Calculated properties

With SevenNet-l3i5+D3(BJ) (machine-learned potential), we obtain for Ga2Al2P3As in Amm2 (+3.6% shear strain between [001] and [010]) an energy relative to the unstrained cell of 4.420 meV/atom and a shear stress of 1.899 GPa.

Calculations on GeSi5N8 in No. 82 (biaxially strained by +4.5% in the (100) plane) with GFN1-xTB (tight binding) yield an energy relative to the unstrained cell of 36.59 meV/atom and a mean in-plane stress, positive in tension of 12.04 GPa.

Calculations on PdSeS in No. 14 (ε_[001] = -2%, uniaxial) with rev-vdW-DF2 (remark: doubtful) yield an energy relative to the unstrained cell of 2.363 meV/atom.

Calculations on L10 PdZn in No. 123 with PET-MAD-S 1.6 (machine-learned potential) (remark: without LO-TO splitting) yield a top optical phonon of 199 cm⁻¹.

With PET-MAD-S 1.6 (machine-learned potential), we obtain for a 2D slab of SnPtSe4 (ε_biax = +0.75% in plane) an energy relative to the unstrained cell of 1.259 meV/atom and a mean in-plane stress, positive in tension of 0.639 N/m.

Calculations on BaSrHf2O6 in No. 123 (ε_[001] = -1%, uniaxial) with DFT (r2SCAN) yield an energy relative to the unstrained cell of 1.580 meV/atom and a uniaxial stress, positive in tension of -3.453 GPa.

In the lab, unstrained HfB2 (P6/mmm) shows a volume of 9.90 Å³/atom (diffraction). With SCAN, we obtain for hexagonal HfB2 (ε_[0001] = -0.8%, uniaxial) a volume of 9.7 Å³ per atom.

With PET-OMat-S (machine-learned potential), we obtain for PbSnSbBi in No. 160 a volume of 36.7 Å³ per atom.

With DFT (r2SCAN), we obtain for Sc4In3AlN8 in No. 6 an energy of formation of -1.20 eV per atom.

With DFT-PBE, we obtain for Ga4As3P in No. 215 a density of 4.835 g/cm³, a mean distance to the nearest neighbour of 2.438 Å, a lattice constant a of 5.684 Å and a mean distance from the Ga site to its 4 nearest neighbours of 2.461 Å.

Calculations on CdSnO2 in No. 107 (with the lattice vectors of MgSnO2) with DFT (LDA) yield a calculated band gap of 0.73 eV.

Calculations on HfSn3O8 in P-42m (at 6 GPa) with DFT (r2SCAN) yield a lattice constant a of 5.001 Å, a lattice constant c of 5.261 Å, a density of 8.364 g/cm³, a mean distance to the nearest neighbour of 2.010 Å, a shortest distance from Hf to its first shell of neighbours of 2.071 Å and a longest distance from Hf to its first shell of neighbours of 2.071 Å.

With DFT-PBEsol, we obtain for PdNi in R-3m (+1.5% biaxial strain in the (0001) plane, other dimensions held) a mean distance to the nearest neighbour of 2.601 Å, a shortest distance from Pd to its first shell of neighbours of 2.601 Å and a longest distance from Pd to its first shell of neighbours of 2.691 Å.

With DFT-PBE, we obtain for MgZn2O3 in No. 156 (biaxially strained by -1.5% in the (10-10) plane) a hole mass (harmonic mean over directions) of 0.787 m_e, an energy relative to the unstrained cell of 3.286 meV/atom and a mean in-plane stress, positive in tension of -2.644 GPa.

Calculations on Ru2Co4InAl in No. 166 with SCAN yield a density of states within about 0.2 eV of the Fermi level of 0.358 states/eV per atom, a spin polarisation near the Fermi level of 11.05 % and a largest spin moment on one atom of 1.747 μB.

Calculations on BaPbTi2O6 in No. 25 with DFT (r2SCAN) yield a calculated smallest direct gap of 2.542 eV.

With DFT-PBE, we obtain for TiSi4C5 in No. 160 (biaxially strained by +2.4% in the (11-20) plane) an energy relative to the unstrained cell of 18.05 meV/atom and a mean in-plane stress, positive in tension of 10.68 GPa.

With DFT (r2SCAN), we obtain for MgZn3O4 in No. 156 (biaxially strained by -2% in the (0001) plane) a mean electron mass of 0.25 electron masses.

With PBE+D3(BJ), we obtain for InB2P3 in P-6m2 an energy of formation of 0.24 eV per atom.

Calculations on AuPSn2O6 in Pmm2 with MACE-MPA-0 (machine-learned potential) yield an energy of formation of -1.12 eV per atom.

Calculations on a 2D slab of SnTi2TeS2Se3 with DFT-PBEsol (remark: doubtful) yield a work function of 5.45 eV.

With DFT-PBE, we obtain for Cu6PbSb in P4/mmm a calculated band gap of 0.00 eV.

Calculations on ReSSe in No. 187 with vdW-DF-cx (remark: doubtful: it includes the strain energy of another functional's geometry) yield an energy of formation of -0.25 eV per atom.

With DFT (r2SCAN), we obtain for TaNb2C3 in No. 8 a density of 9.625 g/cm³, a mean distance to the nearest neighbour of 2.261 Å, a lattice constant a of 7.801 Å, a lattice constant b of 3.055 Å, a lattice constant c of 6.020 Å and a β of the conventional cell of 104.4 °.

Calculations on TaW4GeSi9 in No. 107 with DFT-PBE yield a lattice constant a of 3.250 Å, a lattice constant c of 39.93 Å, a density of 9.781 g/cm³, a mean distance to the nearest neighbour of 2.628 Å, a shortest distance from Ta to its first shell of neighbours of 2.671 Å and a longest distance from Ta to its first shell of neighbours of 2.702 Å.

With rigid-ion Morse (force field), we obtain for Ba2ZrSnO6 in P4/mmm a shear modulus (Hill average) of 97.83 GPa, a Young's modulus (Hill average) of 245.3 GPa, an elastic constant C11 of 293.0 GPa, an elastic constant C12 of 112.7 GPa, an elastic constant C13 of 89.97 GPa and an elastic constant C33 of 324.4 GPa.

With PW91, we obtain for a 2D slab of In4Se3S (ε_biax = +1.6% in plane) (remark: doubtful) an ionization potential of 5.96 eV.

Calculations on W4Nb3 in No. 12 with DFT-PBEsol yield a volume of 16.3 Å³ per atom.

With DFT (LDA), we obtain for Al4Br7 in No. 166 (remark: doubtful) a mean electron mass of 0.43 electron masses.

With SevenNet-l3i5 (machine-learned potential), we obtain for GaPb2BiO6 in No. 225 (remark: without LO-TO splitting) a top optical phonon of 694 cm⁻¹.

Calculations on InScO3 in No. 161 with DFT-PBE yield a calculated band gap of 2.71 eV.

Calculations on TiAl in No. 187 (biaxially strained by +2% in the (0001) plane) with DFT-PBEsol yield a volume of 16.7 Å³ per atom.